First-principles data

- GaSe in P-6m2: PET-OMAD-S+D3(BJ) (machine-learned potential) elastic stiffness constant C$_{44}$ 14.71 GPa [measured: C44 = 12.5 GPa (ε, neutron scattering)]
- purple gold (AuAl$_{2}$): optB88-vdW elastic stiffness constant C$_{44}$ 48.18 GPa, Poisson's ratio from the Hill-averaged bulk and shear moduli 0.338, longitudinal wave velocity of the polycrystalline aggregate 4.524 km s⁻¹, isotropic aggregate V$_{S}$ 2.239 km s⁻¹, Debye temperature from elastic wave velocities 282.9 K [measured: Debye temperature = 192 K (from 197Au recoil-free fraction, Mössbauer recoil-free fraction)]
- Ag2FBr in R-3m: PET-MAD-S 1.6 (machine-learned potential) elastic stiffness constant C$_{44}$ 11.15 GPa, Poisson's ratio from the Hill-averaged bulk and shear moduli 0.402, longitudinal wave velocity of the polycrystalline aggregate 3.097 km s⁻¹, isotropic aggregate V$_{S}$ 1.251 km s⁻¹, Debye temperature from elastic wave velocities 158.8 K
- hafnium chromium antimonide HfCrSb$_{2}$ in P$\bar{3}$m1: SevenNet-l3i5 (machine-learned potential) (remark: not the ground state) elastic stiffness constant C$_{44}$ 64.93 GPa, Poisson's ratio from the Hill-averaged bulk and shear moduli 0.290, longitudinal wave velocity of the polycrystalline aggregate 3.437 km s⁻¹, isotropic aggregate V$_{S}$ 1.868 km s⁻¹, Debye temperature from elastic wave velocities 220.6 K
- CsCl-type YZn: DFT (r2SCAN) elastic stiffness constant C$_{44}$ 50.17 GPa, Poisson's ratio from the Hill-averaged bulk and shear moduli 0.253, longitudinal wave velocity of the polycrystalline aggregate 4.556 km s⁻¹, isotropic aggregate V$_{S}$ 2.619 km s⁻¹, Debye temperature from elastic wave velocities 306.2 K [measured: C44 = 47.3 GPa (single crystal, single-crystal measurement), Debye temperature = 307 K (from the elastic constants, on a single crystal)]
- ruthenium nickel silicide RuNiSi$_{4}$ in R$\bar{3}$m: MACE-MPA-0 (machine-learned potential) elastic stiffness constant C$_{44}$ 21.35 GPa, Poisson's ratio from the Hill-averaged bulk and shear moduli 0.443, longitudinal wave velocity of the polycrystalline aggregate 5.830 km s⁻¹, isotropic aggregate V$_{S}$ 1.861 km s⁻¹, Debye temperature from elastic wave velocities 259.5 K
- titanium chromium oxide TiCr$_{3}$O$_{6}$ in R3: PET-OMat-S (machine-learned potential) elastic stiffness constant C$_{44}$ 99.49 GPa
- LiIrGa2 in Fm-3m: DFT (LDA) elastic stiffness constant C$_{44}$ 91.12 GPa, Poisson's ratio from the Hill-averaged bulk and shear moduli 0.376